C10H4CuN5O2 (P-1): theory against experiment

### Volume
| source | value | notes |
|---|---|---|
| measured | 12.22 Å³/atom | 295 K, diffraction |
| r2SCAN+rVV10 | 11.45 Å³/atom | calculated |